Calculated properties

Task: estimate the r2SCAN+rVV10 result for Na2Cd (space group P63/mmc).
Answer: V/N 28.5 Å³ per atom

Task: estimate the r2SCAN+rVV10 result for CsAg₂VO₄ (space group I-42m, no. 121).
Answer: V/N 16.4 Å³ per atom

Task: estimate the vdW-DF-cx result for tantalum disulphide (space group P-62c, no. 190).
Answer: V/N 19.8 Å³ per atom
Measurements on TaS2 (Fmm2) find a volume of 35.06 Å³/atom (diffraction).

Q: What does r2SCAN+rVV10 give for BaAc₇Sb₅Te₂Se (space group P4/mmm, no. 123)?
A: The V/N is 38.0 Å³ per atom.

Q: What does r²SCAN give for IrPd2B (space group Pnma)?
A: The V/N is 12.6 Å³ per atom.

Task: estimate the r²SCAN result for TiCoGa₅ (space group I4/mmm, no. 139).
Answer: V/N 15.1 Å³ per atom

Q: What does r²SCAN give for Hf₂W₃C₅ (space group P6₃/mmc, no. 194)?
A: The V/N is 11.1 Å³ per atom.

Task: estimate the r2SCAN+U result for double perovskite NiMnIn₂O₆.
Answer: V/N 10.4 Å³ per atom

Q: What does r²SCAN give for Li₉MoN₅ (space group I-4, no. 82)?
A: The V/N is 9.6 Å³ per atom.

Task: estimate the r²SCAN result for Zr₉Be₈PbSi₈Bi (space group P2/m, no. 10).
Answer: V/N 16.1 Å³ per atom

Q: What does r²SCAN give for Sc₃InO₂ (space group Pmmn, no. 59)?
A: The V/N is 18.0 Å³ per atom.

Task: estimate the r²SCAN result for PbSn₂O₆ (space group P4₂/mnm, no. 136).
Answer: V/N 12.7 Å³ per atom

Q: What does r²SCAN give for Ca2ScTaO6 (space group P21/c)?
A: The V/N is 12.2 Å³ per atom.

Q: What does HSEsol give for LaInN₂ (space group Pna2₁, no. 33)?
A: The V/N is 17.9 Å³ per atom.

Q: What does r²SCAN give for Ba₂PbTiO₆ (space group Pm, no. 6)?
A: The V/N is 14.4 Å³ per atom.

Task: estimate the r2SCAN+rVV10 result for spinel CdAl2O4 (space group Fd-3m).
Answer: V/N 10.4 Å³ per atom

Task: estimate the r²SCAN result for Nb₁₅O₃₇ (space group Fmmm, no. 69).
Answer: V/N 14.1 Å³ per atom

Q: What does r²SCAN give for HfNb₂C₃ (space group P-3m1, no. 164)?
A: The V/N is 11.6 Å³ per atom.

Task: estimate the r²SCAN result for YIr5 (space group P6/mmm).
Answer: V/N 17.2 Å³ per atom

Task: estimate the r²SCAN result for BaHfN₂ (space group R-3m, no. 166).
Answer: V/N 15.6 Å³ per atom

Q: What does r²SCAN give for CsPd₂Pt₄Si₄ (space group I4/mmm, no. 139)?
A: The V/N is 19.4 Å³ per atom.

Task: estimate the r2SCAN+U+rVV10 result for In2Ti5O11 (space group P-1).
Answer: V/N 16.6 Å³ per atom

Q: What does r²SCAN give for GdSc₃S₆ (space group P6₃/m, no. 176)?
A: The V/N is 23.0 Å³ per atom.

Q: What does r²SCAN give for Hf₂Zr₂Si₇P (space group C2/m, no. 12)?
A: The V/N is 16.6 Å³ per atom.